Computed values

With HSE06, we obtain for Al3PdTaTi in Amm2, No. 38 a formation enthalpy of -0.6 eV per atom.
With HSE06, we obtain for Mg3O4V in P2/c, No. 13 (under biaxial strain of -2.4% in the (100) plane) (remark: doubtful: two programs disagree under PBEsol) a strain energy Es of 13.44 meV/atom.
With PBEsol, we obtain for Mg2Cd3Se3Te2 in R3m (-2.4% uniaxial strain along [0001]) (remark: without LO-TO splitting) a top zone-centre optical mode of 312 cm-1.
Calculations on Nb3Ti in Immm, No. 71 with HSE06 yield an average volume per atom of 18 Å³/atom.
Calculations on TiTaSi2 in Immm with MACE-MPA-0 (machine-learned potential) yield an average volume per atom of 15 Å³/atom.
With PET-OMAD-S (machine-learned potential), we obtain for GeO8Zr3 in I-42m, No. 121 an average volume per atom of 11 Å³/atom. When GeO8Zr3 (I-42m) is measured, the volume is 10.91 Å³/atom (diffraction).
With PBEsol, we obtain for O4ScY in Cm, No. 8 a static εr of 13.
With r2SCAN, we obtain for O4Sr2Zr in Pbam, No. 55 an average volume per atom of 15 Å³/atom.
Calculations on AlAs7Ga3In3 in R3m, No. 160 with HSE06 yield a computed energy gap of 0.7 eV.
With r2SCAN, we obtain for AlSbTi4 in P-1, No. 2 a N(E) within ~0.4 eV of EF of 0.809 states/eV per atom.
With r2SCAN, we obtain for Pb6GeSn5 in P3m1 a computed energy gap of 0.0 eV.
Calculations on AlRuY in P-6m2, No. 187 (lattice fixed to that of YRuGa) with PBEsol yield a N(E) within ~0.2 eV of EF of 0.641 states/eV per atom, an average vF of 4.810 10⁵ m/s, a Drude plasma energy ħω_p averaged over directions of 4.999 eV, a Drude ħω_p (ab-plane component) of 5.594 eV, a free-carrier plasma energy in the c direction of 3.519 eV and a direction-averaged resistivity scaling figure of merit (ρ0λ) of 10.80 10⁻¹⁶ Ω m².
Calculations on AlGaP2 in R3m, No. 160 (under biaxial strain of -0.75% in the (0001) plane) with GFN1-xTB (tight binding) yield a strain energy Es of 1.195 meV/atom and an average of the two in-plane principal stresses (tension taken as positive) of -1.189 GPa.
With HSE06, we obtain for C3MoNbZr2 in R3m, No. 160 an average volume per atom of 13 Å³/atom.
Calculations on LaRuNi in Imma with MGGAC yield a N(E) within ~0.2 eV of EF of 0.708 states/eV per atom.
Calculations on Ba2Li2CoO2Se2 in I4/mmm with PBEsol (remark: without LO-TO splitting) yield a top zone-centre optical mode of 435 cm-1.
Calculations on BiBr6Li2Na in R-3, No. 148 (under biaxial strain of +2.25% in the (0001) plane) with HISS+SOC yield a computed smallest valence-to-conduction band gap at the same k-point of 3.592 eV.
With PBEsol, we obtain for ClLuMoO4 in P-1, No. 2 (+2% biaxial strain parallel to (001), zero out-of-plane strain) a strain energy Es of 7.636 meV/atom and an average of the two in-plane principal stresses (tension taken as positive) of 3.542 GPa.
Calculations on Mo3Ag in P2/m with HSE06 yield a speed of sound (shear waves, polycrystal) of 2.686 km/s and a θD^el of 356.6 K.
With PBEsol, we obtain for BiCa2OSbSr2 in I4mm, No. 107 (uniaxially strained by +1% along [001]) a strain energy Es of 0.600 meV/atom and a uniaxial stress (+ tensile, − compressive) of 0.690 GPa.
Calculations on ε-Bi2O3 (under biaxial strain of -3% in the (100) plane) with r2SCAN yield an average volume per atom of 18 Å³/atom. Measurements on unstrained Bi2O3 (Pccn) find a volume of 17.62 Å³/atom (293 K, diffraction).
With MS2, we obtain for A15 PtTi3 (under biaxial strain of -1% in the (111) plane) a N(E) within ~0.2 eV of EF of 1.192 states/eV per atom.
With revTPSS, we obtain for NbFeAs in F-43m a computed smallest valence-to-conduction band gap at the same k-point of 1.407 eV.
With PET-OMat-S (machine-learned potential), we obtain for Mg3Pd4Ti in P4/mmm, No. 123 a formation enthalpy of -0.7 eV per atom.
With PBEsol, we obtain for CdTe2Zn in Pmc21, No. 26 an average volume per atom of 31 Å³/atom.
Calculations on Ga3InP3Sb in Pm, No. 6 with r2SCAN yield a formation enthalpy of -0.3 eV per atom.
With HSE06, we obtain for CaLaPt2Zn2 in P-3m1, No. 164 a single-crystal elastic constant C44 of 23.00 GPa, a Poisson's ratio (Hill) of 0.413, an aggregate compressional wave velocity VP of 3.116 km/s, a speed of sound (shear waves, polycrystal) of 1.200 km/s and a θD^el of 145.3 K.
Calculations on MgTe4Zn3 in P-43m, No. 215 (+3% biaxial strain parallel to (110), zero out-of-plane strain) with HSE06 yield a computed smallest valence-to-conduction band gap at the same k-point of 1.945 eV. As measured, unstrained MgTe4Zn3 (alloy, F-43m) has a band gap of 2.4 eV (UV-vis-NIR transmittance).
Calculations on OTi6 in P-31m, No. 162 with PBEsol (remark: without LO-TO splitting) yield a top zone-centre optical mode of 517 cm-1.
With SevenNet-l3i5 (machine-learned potential), we obtain for Al2CuTa in P4/mmm, No. 123 a shear modulus (VRH average) of 50.28 GPa, a VRH-averaged elastic modulus E of 135.5 GPa, a single-crystal elastic constant C11 of 195.5 GPa, a single-crystal elastic constant C12 of 128.1 GPa, a single-crystal elastic constant C13 of 119.2 GPa and a single-crystal elastic constant C33 of 211.3 GPa.
With SevenNet-l3i5 (machine-learned potential), we obtain for TiAgF6 in P-1 an average volume per atom of 16 Å³/atom. In experiments on TiAgF6 (P-1), the volume is 14.10 Å³/atom (diffraction).
With r2SCAN, we obtain for Hg3SeTe3Zn in Cm, No. 8 a formation enthalpy of -0.3 eV per atom.